## Ba<sub>3</sub>ZnMnO<sub>6</sub> in R-3c
PBE+U results
enthalpy of formation: -2.5 eV per atom

## LiAgMn<sub>2</sub>O<sub>4</sub> in P2/m, spins ferromagnetic
WC results
largest local magnetic moment (spin contribution): 3.316 Bohr magnetons

## TaNbZr<sub>2</sub>Si<sub>4</sub> in Pmmm, at 2.5 GPa
LAK results
average DOS within approximately ±0.2 eV of the Fermi level: 0.412 states/eV per atom

## HoSmCo4P4 in P4/mmm
GGA-PBE results
volume: 14 Å3/atom

## ReGa<sub>3</sub> in P4<sub>2</sub>/mnm
LDA results
average DOS within approximately ±0.4 eV of the Fermi level: 0.500 states/eV per atom

## rock-salt lithium bromide
r2SCAN+SOC results
volume: 21 Å3/atom
measured: volume = 20.81 Å³/atom (diffraction)

## HfTi<sub>5</sub>N<sub>6</sub> in C2/m
GGA-PBEsol results
volume: 10 Å3/atom

## AlB<sub>5</sub>N<sub>6</sub> in P-62m, at 1 GPa
PBE+D3(BJ) results
CBM effective mass: 0.93 m_0

## FeCo<sub>3</sub>Ni<sub>3</sub>Ge in P4mm, -3.6% uniaxial strain along [100], other dimensions held
GGA-PBEsol results
net magnetic moment μ: 0.9 μB per atom

## Cd<sub>3</sub>Zn<sub>3</sub>S<sub>5</sub>Se in P3m1
LDA results
theoretical E<sub>g</sub> (direct): 1.038 eV

## ZrSnSSe<sub>3</sub> in P3m1, +2.4% biaxial strain in the (0001) plane
SevenNet-l3i5+D3(BJ) (machine-learned potential) results
strain energy E<sub>s</sub>: 9.843 meV per atom
mean in-plane stress (negative in compression): 2.582 GPa

## InAlPAs in Pmm2, on the lattice of InGaPAs
PET-OMat-S (machine-learned potential) results
VRH shear modulus G: 34.27 GPa
E<sub>Hill</sub>: 86.43 GPa
ν<sub>VRH</sub>: 0.261
polycrystalline longitudinal sound velocity: 5.082 km/s
speed of sound (shear waves, polycrystal): 2.890 km/s
Debye temperature Θ<sub>D</sub> from the average sound velocity: 326.9 K

## MoSnS2Se2, sheet
HSE03 results
remark: doubtful: this k-mesh is coarse for a metal
WF: 5.7 eV

## SiGe in R-3m
LAK results
volume: 22 Å3/atom

## GeBiSb3S7 in P3m1
LDA results
enthalpy of formation: -0.4 eV per atom

## SnZnTe2 in R-3m
GGA-PBEsol results
cell length a: 4.193 Å
lattice parameter c: 20.73 Å
ρ<sub>calc</sub>: 6.936 g/cm3
average nearest-neighbour interatomic distance: 2.922 Å
minimum first-shell distance around Te: 2.866 Å
longest Te bond length in the first coordination shell: 3.089 Å

## Pt<sub>3</sub>CoSi<sub>4</sub> in P2<sub>1</sub>/m, +1% biaxial strain in the (010) plane
GGA-PBEsol results
longest Si bond length in the first coordination shell: 3.047 Å
strain component in the direction normal to (010): -1.144 %

## In<sub>2</sub>SeS in P-6m2
PBE+D3(BJ) results
orientationally averaged effective hole mass (harmonic average): 0.175 m_0
VRH shear modulus G: 14.92 GPa
E<sub>Hill</sub>: 38.07 GPa
stiffness matrix element C11: 67.41 GPa
stiffness matrix element C12: 22.46 GPa

## SrPb<sub>3</sub>S<sub>2</sub>Se<sub>2</sub> in R-3m
GGA-PBEsol results
enthalpy of formation: -0.9 eV per atom

## cubic perovskite strontium titanium oxide
GGA-PBEsol results
softest optical mode frequency at q = 0 (negative if unstable): -74.60 cm⁻¹
average ε<sub>∞</sub>: 6.308
directionally averaged long-wavelength refractive index: 2.511
birefringence n<sub>∥</sub> − n<sub>⊥</sub> relative to the optic axis: 0.000
measured: electronic permittivity = 6.1 (refractive index squared), refractive index = 2.41 (visible light); SrTiO3 (phase not stated): size of the birefringence = 0.001 (single crystal, 99% 18O-substituted, ferroelectric, approximate low-temperature maximum, zero field, rotating analyzer)

## TaVSe<sub>5</sub> in I4mm, at 2 GPa
SevenNet-0 (machine-learned potential) results
volume: 36 Å3/atom

## Pb<sub>2</sub>SSe in R-3m
LDA results
remark: without LO-TO splitting
highest optical phonon frequency at Γ: 193 cm⁻¹

## SnGe4SeTe4 in Cm, -1% biaxial strain in the (100) plane
r2SCAN+rVV10 results
CBM effective mass: 0.20 m_0

## RhCu in Pm-3m, at 12 GPa
r²SCAN results
ρ<sub>calc</sub>: 11.39 g/cm3
average nearest-neighbour interatomic distance: 2.507 Å
minimum nearest-neighbour distance for Rh: 2.507 Å

## Ge<sub>2</sub>SbInTe<sub>5</sub> in P3m1, P3m1 order with 10% unlike pairs
r2SCAN+rVV10 results
enthalpy of formation: -0.1 eV per atom

## Ni<sub>5</sub>AuSn<sub>2</sub> in Amm2, -3% uniaxial strain along [010]
PBEsol+SOC results
average DOS within approximately ±0.2 eV of the Fermi level: 0.555 states/eV per atom

## VHfSSe<sub>3</sub> in Pm
PBE+D3(BJ) results
average DOS within approximately ±0.2 eV of the Fermi level: 0.450 states/eV per atom
near-E<sub>F</sub> spin polarization: 72.29 %
largest local magnetic moment (spin contribution): 1.153 Bohr magnetons

## W<sub>4</sub>S<sub>5</sub>Se<sub>3</sub> in P3m1, -1% biaxial strain in the (0001) plane
r²SCAN results
theoretical E<sub>g</sub> (direct): 1.707 eV

## YNi<sub>4</sub>B in P6/mmm, +1.5% uniaxial strain along [11-20]
GGA-PBEsol results
average DOS within approximately ±0.4 eV of the Fermi level: 0.567 states/eV per atom
strain energy E<sub>s</sub>: 1.781 meV per atom
σ<sub>uniaxial</sub> (tensile > 0): 3.256 GPa

## In<sub>4</sub>AlGaPAs<sub>5</sub> in Cm
GGA-PBEsol results
cell length a: 18.25 Å
b-axis length: 4.180 Å
lattice parameter c: 8.343 Å
ρ<sub>calc</sub>: 5.153 g/cm3
average nearest-neighbour interatomic distance: 2.524 Å
β (conventional cell): 103.2 °

## ZrPtS<sub>2</sub>Se<sub>2</sub> in C2/m, +0.5% biaxial strain in the (100) plane
CHGNet 0.3.0+D3(BJ) (machine-learned potential) results
strain energy E<sub>s</sub>: 0.200 meV per atom
mean in-plane stress (negative in compression): 0.276 GPa

## MgCu<sub>3</sub>O<sub>4</sub> in Cm, at 5 GPa
GGA-PBEsol results
cell length a: 11.75 Å
b-axis length: 3.154 Å
lattice parameter c: 5.344 Å
ρ<sub>calc</sub>: 5.286 g/cm3
average nearest-neighbour interatomic distance: 1.905 Å
⟨d<sub>NN</sub>⟩ (Cu site, 4-fold coordination): 1.922 Å